{"formula": "Lu7Pd2Te2", "sg": "Imm2", "xc": "r2SCAN", "area-averaged γ of the equilibrium crystal shape (ECS) [J/m^2]": 0.96, "area fraction of the dominant facet family in the Wulff shape [%]": 39, "particle flatness (Wulff model)": 1.05, "elongation of the Wulff shape": 1.31, "Wulff shape sphericity Ψ": 0.93, "formation energy ΔE_f for a 5 nm crystallite [eV per atom]": -0.684}
{"formula": "SrMg3Zn12Te16", "sg": "I-4m2", "xc": "HSEsol", "calculated energy gap including spin-orbit interaction [eV]": 1.92, "density [g/cm^3]": 5.17, "formation energy with respect to competing phases [meV per atom]": 59}
{"formula": "Fe6CoSi", "sg": "R3m", "xc": "r2SCAN+rVV10", "magnetic moment per atom [Bohr magnetons per atom]": 2.05}
{"formula": "Ca2CrNbO6", "sg": "P2_1/c", "xc": "r2SCAN, with faces that a learned potential relaxed and DFT didn't", "5 nm particle formation energy from slabs optimized with a machine learning potential rather than DFT [eV per atom]": -2.929}
{"formula": "Mn6AlGe", "sg": "C2/m", "xc": "r2SCAN", "formation energy per atom [eV per atom]": -0.16}
{"formula": "Y2TiN3", "sg": "P-3m1", "case": "neutral nitrogen monovacancy (V_N), N-rich", "xc": "r2SCAN", "formation enthalpy [eV]": 3.47}
{"formula": "NiV2O6", "sg": "C2/c", "case": "(110) slab", "xc": "r2SCAN+U+rVV10", "surface energy per unit area [J/m^2]": 0.55}
{"formula": "La2(CN2)3", "sg": "C2/c", "xc": "r2SCAN+rVV10", "magnetic moment per atom [Bohr magnetons per atom]": 0.00}
{"formula": "La3BiCu2O8", "sg": "P4mm", "xc": "r2SCAN", "density [g/cm^3]": 7.35, "formation energy with respect to competing phases [meV per atom]": 39, "energy of cohesion [eV per atom]": 5.60, "DOS at the Fermi level [per eV per atom]": 0.05}
{"formula": "La3GaOS5", "sg": "Pnma", "xc": "HSEsol", "average volume per atom [Å^3/atom]": 21.2, "measured": "volume 21.67 Å³/atom (diffraction)"}
{"formula": "stannite-type CuZn2InS4", "case": "phosphorus atom occupying a sulfur lattice site (P_S)", "xc": "r2SCAN, against HSE06's band edges", "ionisation energy of the defect's deepest level with respect to the closer band edge [eV]": 0.97, "acceptor ionization energy ΔE_A from the valence band edge [eV]": 0.97, "classical capture barrier [eV]": 0.99, "photon energy at the acceptor emission maximum [eV]": 0.87}
{"formula": "CsI", "sg": "Fm-3m", "case": "(311) surface", "xc": "r2SCAN+rVV10", "surface energy per unit area [J/m^2]": 0.22}